PBE+D3(BJ) gives rhombohedral Ga2SeTe [R3m] (-1% biaxial strain in the (0001) plane) a lattice parameter along the a axis of 3.899 Å, a lattice parameter c of 24.48 Å, a crystal density of 5.348 g/cm³, an average nearest-neighbour interatomic distance of 2.511 Å, a shortest Se–neighbor distance in the first coordination shell of 2.521 Å and a longest center-to-vertex distance in the Se coordination polyhedron of 2.521 Å. PBE predicts that trigonal CdS3Se3Zn5 [P3m1] has a lattice parameter along the a axis of 4.002 Å, a lattice parameter c of 19.68 Å, a crystal density of 4.698 g/cm³ and an average nearest-neighbour interatomic distance of 2.419 Å. PBE predicts that CuPt-ordered GaInSb2 has a lattice parameter along the a axis of 4.539 Å, a lattice parameter c of 22.29 Å, a crystal density of 5.362 g/cm³ and an average nearest-neighbour interatomic distance of 2.737 Å. PBEsol gives ZrRuGe2Si2 [C2] (-2% uniaxial strain along [010]) a lattice parameter along the a axis of 4.838 Å, a lattice parameter b of 8.202 Å, a lattice parameter c of 5.118 Å, a crystal density of 7.285 g/cm³, an average nearest-neighbour interatomic distance of 2.647 Å and a shortest Zr–neighbor distance in the first coordination shell of 2.650 Å. PBE gives tetragonal HfO4Zr [P-4m2] (-0.5% biaxial strain in the (110) plane) a lattice parameter along the a axis of 3.603 Å, a lattice parameter c of 5.220 Å, a crystal density of 8.178 g/cm³, an average nearest-neighbour interatomic distance of 2.077 Å, a shortest O–neighbor distance in the first coordination shell of 2.076 Å and a longest center-to-vertex distance in the O coordination polyhedron of 2.078 Å. PBE gives gray Se (remark: doubtful) a lattice parameter along the a axis of 4.502 Å. As measured, it has a = 4.35, c = 4.96 Å (A8). PBE gives hexagonal Nb2Ni9Ta [P63mc] a lattice parameter along the a axis of 4.716 Å and a lattice parameter c of 15.52 Å. PBEsol predicts that monoclinic Ag5In3O4 [Cm] (at 5 GPa) has a lattice parameter along the a axis of 6.193 Å, a lattice parameter b of 6.327 Å, a lattice parameter c of 10.64 Å, a crystal density of 7.674 g/cm³, an average nearest-neighbour interatomic distance of 2.066 Å and a shortest Ag–neighbor distance in the first coordination shell of 2.005 Å. r2SCAN gives cotunnite (Cl2Pb) (+2.25% biaxial strain in the (010) plane) a lattice parameter along the a axis of 7.832 Å, a lattice parameter b of 4.459 Å, a lattice parameter c of 9.370 Å, a crystal density of 5.646 g/cm³, an average nearest-neighbour interatomic distance of 2.848 Å and a shortest Cl–neighbor distance in the first coordination shell of 2.828 Å. In experiments on Cl2Pb (Pnma), a = 7.605 Å (compiled crystal data, on the paper's own axes). In experiments on unstrained Cl2Pb (orthorhombic, Pnma), the density is 5.9 g/cm³ (298 K). r2SCAN gives Hf3TiN4 [Pm-3m] (-1% biaxial strain in the (111) plane) a lattice parameter along the a axis of 4.442 Å, a crystal density of 12.11 g/cm³, an average nearest-neighbour interatomic distance of 2.221 Å, a shortest Hf–neighbor distance in the first coordination shell of 2.221 Å, a longest center-to-vertex distance in the Hf coordination polyhedron of 2.221 Å and a strain perpendicular to the (111) plane of 0.844 %. PBEsol predicts that Sr2HfSnO6 [P4/mmm] (at 2.5 GPa) has a lattice parameter along the a axis of 5.729 Å, a lattice parameter c of 4.075 Å, a crystal density of 7.058 g/cm³ and an average nearest-neighbour interatomic distance of 2.195 Å. PBEsol gives tetragonal GeSi5 [I-4m2] (at 1 GPa) a lattice parameter along the a axis of 3.855 Å, a lattice parameter c of 16.33 Å, a crystal density of 2.915 g/cm³, an average nearest-neighbour interatomic distance of 2.354 Å, a shortest Ge–neighbor distance in the first coordination shell of 2.380 Å and a longest center-to-vertex distance in the Ge coordination polyhedron of 2.380 Å. PBE predicts that trigonal AlGaN2 [P3m1] (-2.4% biaxial strain in the (0001) plane) has a lattice parameter along the a axis of 3.096 Å, a lattice parameter c of 15.59 Å, a crystal density of 4.800 g/cm³, an average nearest-neighbour interatomic distance of 1.903 Å, a shortest Ga–neighbor distance in the first coordination shell of 1.921 Å and a longest center-to-vertex distance in the Ga coordination polyhedron of 1.976 Å. PBEsol gives CuAu-ordered AsGa2Sb (+2% biaxial strain in the (001) plane) a lattice parameter along the a axis of 4.261 Å, a lattice parameter c of 5.785 Å, a crystal density of 5.314 g/cm³, an average nearest-neighbour interatomic distance of 2.550 Å, a shortest Sb–neighbor distance in the first coordination shell of 2.630 Å and a longest center-to-vertex distance in the Sb coordination polyhedron of 2.630 Å. PBE+D3(BJ) gives Ta2WS6 [Cm] (+1.5% biaxial strain in the (001) plane) a lattice parameter along the a axis of 5.726 Å, a lattice parameter b of 9.918 Å, a lattice parameter c of 6.200 Å, a crystal density of 7.319 g/cm³, an average nearest-neighbour interatomic distance of 2.438 Å and a shortest W–neighbor distance in the first coordination shell of 2.427 Å. PBE gives BaTiSi3O9 [P-6c2] a lattice parameter along the a axis of 6.723 Å, a lattice parameter c of 9.898 Å, a crystal density of 3.544 g/cm³ and an average nearest-neighbour interatomic distance of 1.740 Å. When it is measured, a = 6.61, c = 9.72 Å (benitoite) and the density is 3.6 g/cm³ (298 K). r2SCAN gives monoclinic MoO8TaV [Cm] (at 10 GPa) a lattice parameter along the a axis of 19.68 Å, a lattice parameter b of 3.685 Å, a lattice parameter c of 3.833 Å, a crystal density of 5.448 g/cm³, an average nearest-neighbour interatomic distance of 1.780 Å and a shortest O–neighbor distance in the first coordination shell of 1.611 Å. r2SCAN gives thiospinel CuS4Ti2 [Fd-3m] a lattice parameter along the a axis of 9.979 Å, a crystal density of 3.844 g/cm³, an average nearest-neighbour interatomic distance of 2.301 Å, a shortest Cu–neighbor distance in the first coordination shell of 2.241 Å and a longest center-to-vertex distance in the Cu coordination polyhedron of 2.241 Å. Measurements on it find a = 9.99 Å (spinel). LDA predicts that ferroelectric LiNbO3 [R3c] has a lattice parameter along the a axis of 5.072 Å, a lattice parameter c of 13.69 Å, a crystal density of 4.830 g/cm³, an average nearest-neighbour interatomic distance of 1.908 Å, a shortest Li–neighbor distance in the first coordination shell of 2.006 Å and a longest center-to-vertex distance in the Li coordination polyhedron of 2.216 Å. Experiment gives LiNbO3 (R3c) a = 5.151, c = 13.874 Å (293 K, diffraction) and a density of 4.64 g/cm³ (trigonal, X-ray density). rev-vdW-DF2 gives monoclinic B3GaN2P2 [Cm] a lattice parameter along the a axis of 11.41 Å, a lattice parameter b of 3.057 Å, a lattice parameter c of 5.334 Å, a crystal density of 3.872 g/cm³, an average nearest-neighbour interatomic distance of 1.756 Å and a conventional unit-cell parameter β of 117.7 deg. PBEsol predicts that rhombohedral GaInO6Sc2 [R3] has a lattice parameter along the a axis of 5.272 Å, a lattice parameter c of 14.18 Å, a crystal density of 5.405 g/cm³, an average nearest-neighbour interatomic distance of 2.017 Å, a shortest In–neighbor distance in the first coordination shell of 2.127 Å and a longest center-to-vertex distance in the In coordination polyhedron of 2.271 Å. PBE gives orthorhombic Au2Cl3Cs2I3 [Fmm2] (-1.2% uniaxial strain along [001]) a lattice parameter along the a axis of 11.53 Å, a lattice parameter b of 12.30 Å, a lattice parameter c of 11.20 Å, a crystal density of 4.798 g/cm³, an average nearest-neighbour interatomic distance of 2.797 Å and a shortest Au–neighbor distance in the first coordination shell of 2.334 Å. PBEsol gives MgZnO2 [R3m] (+1.2% biaxial strain in the (0001) plane) a lattice parameter along the a axis of 3.273 Å, a lattice parameter c of 15.57 Å, a crystal density of 4.197 g/cm³, an average nearest-neighbour interatomic distance of 1.978 Å, a shortest Mg–neighbor distance in the first coordination shell of 1.979 Å and a longest center-to-vertex distance in the Mg coordination polyhedron of 1.982 Å. PBEsol predicts that IrNiSi2 [Pmm2] has a lattice parameter along the a axis of 2.906 Å, a lattice parameter b of 3.470 Å, a lattice parameter c of 4.933 Å, a crystal density of 10.25 g/cm³ and an average nearest-neighbour interatomic distance of 2.358 Å. PBE predicts that cubic B6Co21Re2 [Fm-3m] has a lattice parameter along the a axis of 10.42 Å. In experiments on it, a = 10.513 Å (diffraction). r²SCAN+D3(BJ) gives trigonal H4Mg3O5 [P-3m1] a lattice parameter along the a axis of 3.062 Å, a lattice parameter c of 11.83 Å, a crystal density of 2.713 g/cm³, an average nearest-neighbour interatomic distance of 1.333 Å, a shortest Mg–neighbor distance in the first coordination shell of 2.055 Å and a longest center-to-vertex distance in the Mg coordination polyhedron of 2.138 Å. PBEsol gives tetragonal AlCdInTe4 [I-4] a lattice parameter along the a axis of 6.132 Å, a lattice parameter c of 12.25 Å, a crystal density of 5.515 g/cm³, an average nearest-neighbour interatomic distance of 2.689 Å, a shortest Cd–neighbor distance in the first coordination shell of 2.824 Å and a longest center-to-vertex distance in the Cd coordination polyhedron of 2.824 Å. PBEsol gives monoclinic BiCK2O7P [P21/m] (+1.5% uniaxial strain along [100]) a lattice parameter along the a axis of 5.942 Å, a lattice parameter b of 7.093 Å, a lattice parameter c of 9.742 Å, a crystal density of 3.578 g/cm³, an average nearest-neighbour interatomic distance of 1.700 Å and a shortest C–neighbor distance in the first coordination shell of 1.249 Å. PBEsol gives rock-salt HfC [Fm-3m] a lattice parameter along the a axis of 4.609 Å, a crystal density of 12.92 g/cm³ and an average nearest-neighbour interatomic distance of 2.305 Å. Experiment gives it a = 4.648 Å (B1) and a density of 12.2 g/cm³ (ceramic, bulk density). r2SCAN predicts that cubic AgCu2In [F-43m] (at 6 GPa) has a lattice parameter along the a axis of 6.179 Å, a crystal density of 9.847 g/cm³, an average nearest-neighbour interatomic distance of 2.676 Å, a shortest Cu–neighbor distance in the first coordination shell of 2.676 Å, a longest center-to-vertex distance in the Cu coordination polyhedron of 2.676 Å and a ΔV/V0 of -4.515 %. LDA gives SnGe7 [Pmm2] a lattice parameter along the a axis of 4.048 Å, a lattice parameter b of 13.28 Å, a lattice parameter c of 7.023 Å, a crystal density of 5.515 g/cm³ and an average nearest-neighbour interatomic distance of 2.458 Å. PBE predicts that monoclinic Ag2PdSn [Pm] (-1% biaxial strain in the (001) plane) has a lattice parameter along the a axis of 5.168 Å, a lattice parameter b of 4.701 Å, a lattice parameter c of 5.971 Å, a crystal density of 10.09 g/cm³, an average nearest-neighbour interatomic distance of 2.879 Å and a shortest Pd–neighbor distance in the first coordination shell of 2.854 Å.